{"compound": "B11 ZrAg", "space_group": "P4/nmm", "method": "r2SCAN meta-GGA", "density of states N(E) averaged over approximately E_F ± 0.2 eV [states/eV per atom]": 0.541, "mean magnitude of the group velocity on the Fermi surface [10⁵ m/s]": 5.040, "unscreened plasma energy averaged over polarisation directions [eV]": 4.483, "basal-plane Drude plasma energy ħω_p [eV]": 4.628, "ω_p ∥ c [eV]": 4.179, "bulk resistivity × MFP, directional mean [10⁻¹⁶ Ω m²]": 13.43}
{"compound": "Hg2 Na1", "space_group": "Fd3̄m", "system": "keeping the NaAg₂ lattice", "method": "WC", "density of states N(E) averaged over approximately E_F ± 0.2 eV [states/eV per atom]": 0.314}
{"compound": "zinc-blende SnGe", "system": "(001) plane strained biaxially by -1.6%", "method": "DFT (PBE)", "density of states N(E) averaged over approximately E_F ± 0.2 eV [states/eV per atom]": 0.051, "E_strain [meV per atom]": 3.851, "mean in-plane normal stress in the tension-positive convention [GPa]": -1.311}
{"compound": "Al1 C2 Mo1", "space_group": "P6̄m2", "system": "keeping the AlNbC₂ lattice", "method": "r2SCAN meta-GGA", "density of states N(E) averaged over approximately E_F ± 0.2 eV [states/eV per atom]": 0.263, "mean magnitude of the group velocity on the Fermi surface [10⁵ m/s]": 7.116}
{"compound": "C1 Nb1 Ti1", "space_group": "R3m", "method": "r2SCAN meta-GGA", "density of states N(E) averaged over approximately E_F ± 0.2 eV [states/eV per atom]": 0.698, "mean magnitude of the group velocity on the Fermi surface [10⁵ m/s]": 3.488, "unscreened plasma energy averaged over polarisation directions [eV]": 4.462, "basal-plane Drude plasma energy ħω_p [eV]": 4.239, "ω_p ∥ c [eV]": 4.877, "bulk resistivity × MFP, directional mean [10⁻¹⁶ Ω m²]": 10.26}
{"compound": "Cd1 S2 Sn1", "space_group": "P6̄m2", "method": "WC", "density of states N(E) averaged over approximately E_F ± 0.2 eV [states/eV per atom]": 0.115}
{"compound": "Li3Al2", "space_group": "R-3m", "system": "on the lattice of Li3In2", "method": "PBEsol+D3(BJ)", "density of states N(E) averaged over approximately E_F ± 0.2 eV [states/eV per atom]": 0.215}
{"compound": "NiB", "space_group": "Cmcm", "method": "rev-vdW-DF2", "density of states N(E) averaged over approximately E_F ± 0.2 eV [states/eV per atom]": 0.296, "mean magnitude of the group velocity on the Fermi surface [10⁵ m/s]": 4.428}
{"compound": "Nb1 Re2", "space_group": "I4/mmm", "method": "DFT-LDA", "density of states N(E) averaged over approximately E_F ± 0.2 eV [states/eV per atom]": 0.776, "mean magnitude of the group velocity on the Fermi surface [10⁵ m/s]": 6.297}
{"compound": "Mo1 Sb1", "space_group": "P6̄m2", "method": "LAK", "density of states N(E) averaged over approximately E_F ± 0.2 eV [states/eV per atom]": 0.419, "mean magnitude of the group velocity on the Fermi surface [10⁵ m/s]": 5.693}
{"compound": "ZrTiC", "space_group": "R3m", "method": "r2SCAN meta-GGA", "density of states N(E) averaged over approximately E_F ± 0.2 eV [states/eV per atom]": 0.572, "mean magnitude of the group velocity on the Fermi surface [10⁵ m/s]": 3.241}
{"compound": "WSiC2", "space_group": "P3m1", "method": "DFT-LDA", "density of states N(E) averaged over approximately E_F ± 0.2 eV [states/eV per atom]": 0.256, "mean magnitude of the group velocity on the Fermi surface [10⁵ m/s]": 4.671}
{"compound": "N2 Ru1 V1", "space_group": "P6̄m2", "system": "keeping the TaVN₂ lattice", "method": "DFT (PBEsol)", "density of states N(E) averaged over approximately E_F ± 0.2 eV [states/eV per atom]": 0.788, "mean magnitude of the group velocity on the Fermi surface [10⁵ m/s]": 2.967, "unscreened plasma energy averaged over polarisation directions [eV]": 4.738, "basal-plane Drude plasma energy ħω_p [eV]": 4.582, "ω_p ∥ c [eV]": 5.035, "bulk resistivity × MFP, directional mean [10⁻¹⁶ Ω m²]": 7.614}
{"compound": "Ga3 Ti1", "space_group": "P4/mmm", "system": "keeping the TiAl₃ lattice", "method": "DFT-LDA", "density of states N(E) averaged over approximately E_F ± 0.2 eV [states/eV per atom]": 0.643, "mean magnitude of the group velocity on the Fermi surface [10⁵ m/s]": 4.623}
{"compound": "Ta1 W2", "space_group": "Fmmm", "method": "DFT-LDA", "density of states N(E) averaged over approximately E_F ± 0.2 eV [states/eV per atom]": 0.432, "mean magnitude of the group velocity on the Fermi surface [10⁵ m/s]": 8.250}
{"compound": "Rh", "observed": "shear modulus 153 GPa, Young's modulus 386.4 GPa (298 K), C11 413 GPa (single crystal), C12 193.5 GPa (single crystal, 300 K)", "method": "DFT (PBEsol)", "density of states N(E) averaged over approximately E_F ± 0.2 eV [states/eV per atom]": 1.273, "mean magnitude of the group velocity on the Fermi surface [10⁵ m/s]": 6.180, "Voigt–Reuss–Hill shear modulus [GPa]": 175.1, "aggregate Young's modulus Y (VRH) [GPa]": 439.1, "elastic modulus C11 [GPa]": 472.9, "elastic modulus C12 [GPa]": 209.6}
{"compound": "fluorite-type PtGa₂", "space_group": "Fm3̄m", "system": "(110) plane strained biaxially by -2%", "method": "DFT (PBE)", "density of states N(E) averaged over approximately E_F ± 0.2 eV [states/eV per atom]": 0.413, "mean magnitude of the group velocity on the Fermi surface [10⁵ m/s]": 9.805, "mean in-plane normal stress in the tension-positive convention [GPa]": -3.406}
{"compound": "Ag1 Cu1 Pt2", "space_group": "P4/mmm", "method": "r2SCAN meta-GGA", "density of states N(E) averaged over approximately E_F ± 0.2 eV [states/eV per atom]": 0.692, "mean magnitude of the group velocity on the Fermi surface [10⁵ m/s]": 4.719}
{"compound": "TiAu", "space_group": "P4/nmm", "system": "on the lattice of TiCu", "method": "DFT (PBEsol)", "density of states N(E) averaged over approximately E_F ± 0.2 eV [states/eV per atom]": 0.424, "mean magnitude of the group velocity on the Fermi surface [10⁵ m/s]": 5.085, "unscreened plasma energy averaged over polarisation directions [eV]": 4.697, "basal-plane Drude plasma energy ħω_p [eV]": 5.196, "ω_p ∥ c [eV]": 3.492, "bulk resistivity × MFP, directional mean [10⁻¹⁶ Ω m²]": 12.03}
{"compound": "Al3 Co1 Ni1 Rh1", "space_group": "P4mm", "method": "DFT (PBEsol)", "density of states N(E) averaged over approximately E_F ± 0.2 eV [states/eV per atom]": 0.447, "degree of spin polarisation around E_F [%]": 13.22, "Voigt–Reuss–Hill shear modulus [GPa]": 95.26, "aggregate Young's modulus Y (VRH) [GPa]": 244.8, "elastic modulus C11 [GPa]": 274.8, "elastic modulus C12 [GPa]": 142.3}
{"compound": "C1 Mo1 N2 Ti2", "space_group": "I4/mmm", "method": "DFT-LDA", "density of states N(E) averaged over approximately E_F ± 0.2 eV [states/eV per atom]": 0.430}
{"compound": "Nb1 Ni1 Ru1 Si2", "space_group": "I4̄m2", "system": "keeping the ZrRuNiSi₂ lattice", "method": "LAK", "density of states N(E) averaged over approximately E_F ± 0.2 eV [states/eV per atom]": 0.497}
{"compound": "gamma-MoC", "method": "DFT (PBE)", "density of states N(E) averaged over approximately E_F ± 0.2 eV [states/eV per atom]": 0.214, "mean magnitude of the group velocity on the Fermi surface [10⁵ m/s]": 5.550, "unscreened plasma energy averaged over polarisation directions [eV]": 4.171, "basal-plane Drude plasma energy ħω_p [eV]": 4.325, "ω_p ∥ c [eV]": 3.846, "bulk resistivity × MFP, directional mean [10⁻¹⁶ Ω m²]": 16.55}
{"compound": "B2 TiOs", "method": "DFT (PBE)", "density of states N(E) averaged over approximately E_F ± 0.2 eV [states/eV per atom]": 0.212}